DFT results

Ti6RuAlC4 [P-6m2] by PET-MAD-S 1.6 (machine-learned potential) => cell volume per atom 12 A^3/atom
Al6Sn5 [R-3c] by LDA (remark: doubtful: the gap is so narrow that the bands may be inverted) => me* 0.19 mₑ
ZrTa3Si2Ge2Te4 [Fmm2] by SOGGA11 => near-Fermi-level density of states (DOS, window half-width ≈ 0.4 eV) 0.409 states/eV per atom
K3InBr4 [I4/mmm], under biaxial strain of +3.6% in the (001) plane, other dimensions fixed by GW (G0W0 from PBEsol) => calculated smallest direct gap 4.174 eV
LaYPtGe [Amm2] by PBEsol => cell volume per atom 24 A^3/atom
K2TlCl3 [Immm] by HSE06 => unit-cell parameter a 4.523 Å, b-axis length 6.399 Å, c-axis length 13.61 Å, density 3.278 g/cc, mean nearest-neighbour distance 3.175 Å, minimum first-shell coordination distance d_min of Tl 3.200 Å
CdI2-type HfS2 by r2SCAN+D3(BJ) => cell volume per atom 22 A^3/atom
Sr3Hf3Sb2P4 [P-1] by PBEsol => near-Fermi-level density of states (DOS, window half-width ≈ 0.4 eV) 0.245 states/eV per atom, Hill-averaged shear modulus GH 41.55 GPa, E_Hill 104.3 GPa, Voigt-Reuss-Hill Poisson ratio ν_VRH 0.256, vL (polycrystal) 4.349 km s⁻¹, speed of sound (shear waves, polycrystal) 2.492 km s⁻¹
Mg2AgInSe4 [I-42m] by LAK => cell volume per atom 28 A^3/atom
BiSCl [P2_1/m] by vdW-DF-C09 => lowest zone-center optical phonon frequency (negative if imaginary) 36.21 cm-1
rock-salt InN, [111] axis strained uniaxially by +1% by LDA => cell volume per atom 12 A^3/atom; vs experimental value: unstrained InN (P63mc): volume = 15.39 Å³/atom (diffraction)
L10 NiFe, [100] axis strained uniaxially by -1.5% by HSE06 => total magnetic moment per atom 2.1 μ_B/atom; vs experimental value: unstrained Fe0.5Ni0.5 (alloy, Fm-3m): saturation moment per atom = 1.56 μB (single crystal, 300 K, disordered, volume magnetization)
Rb4NbO4 [C2/m] by LDA => near-Fermi-level density of states (DOS, window half-width ≈ 0.2 eV) 0.554 states/eV per atom
VRuIr6 [P4/mmm] by r2SCAN => ab-plane electron-phonon resistivity at 300 K 13.65 micro-ohm cm, phonon contribution to the c-axis resistivity at 300 K 14.24 micro-ohm cm, electron-phonon coupling strength λ 0.471, electron mean free path λ (300 K) 5.356 nm
Ti2AgAl3 [Cmmm], -0.75% biaxial strain in the (010) plane by AM05 => near-Fermi-level density of states (DOS, window half-width ≈ 0.2 eV) 0.498 states/eV per atom
ordered Hf0.25Zr0.25Ti0.5N [Cmmm] by r2SCAN => formation enthalpy -1.9 eV per atom
BaSb2O4 [R-3m] by revM06 => calculated band gap 4.4 eV
Rh4Ni [Immm] by PBEsol+DMFT => largest long-lived d-shell local moment in the paramagnetic state 0.239 μ_B, largest instantaneous d-electron local moment 1.317 μ_B, m*/m_band 1.384
NbRh2Al3 [P4/mmm] by r2SCAN => lowest zone-center optical phonon frequency (negative if imaginary) 116.4 cm-1
MgCo2P2 [I4/mmm] by SevenNet-l3i5 (machine-learned potential) => formation enthalpy -0.7 eV per atom
delafossite AgInO2 [R-3m], +2.4% axial strain along [1-100] at fixed cross-section by rMS-RPBEl => E_strained − E_unstrained 3.504 meV per atom, σ (uniaxial, tension positive) 3.481 GPa
KLu2NbO6 [R3] by PBEsol => low-frequency dielectric constant 15
Sr2ZrTiO6 [C2/m], +0.8% biaxial strain in the (001) plane by MACE-MPA-0+D3(BJ) (machine-learned potential) => E_strained − E_unstrained 1.527 meV per atom, average in-plane stress (tensile positive) 2.318 GPa
SrCa2Se3 [P-3m1] by PBEsol => calculated band gap 1.9 eV
ordered AlSe0.5S0.5 [R3m] by PET-MAD-S 1.6+D3(BJ) (machine-learned potential) => formation enthalpy -0.9 eV per atom
Ag2CuAl3 [Cmmm], on the lattice of Ru2CuAl3 by PET-OMat-S (machine-learned potential) (remark: without LO-TO splitting) => top zone-centre optical mode 355 cm-1
Mg2Cd2HgSe5 [Imm2] by LDA => harmonic average of the effective mass of holes over crystal directions 0.227 mₑ
MgTiNi2 [Fm-3m] by HSE06 => lowest zone-center optical phonon frequency (negative if imaginary) 128.3 cm-1
FeGa [Cmcm] by LDA (remark: not the ground state) => total magnetic moment per atom 0.9 μ_B/atom
Y4NbV3Si4 [I-42m], using the Sc4NbV3Si4 cell parameters by r2SCAN => lowest zone-center optical phonon frequency (negative if imaginary) 132.2 cm-1
epsilon-InSe [P-6m2] by vdW-DF2 => lowest zone-center optical phonon frequency (negative if imaginary) 14.18 cm-1
ZrNi4Ag [F-43m], (001) in-plane biaxial strain of +1.2% by r2SCAN => ρ(300 K) 13 micro-ohm cm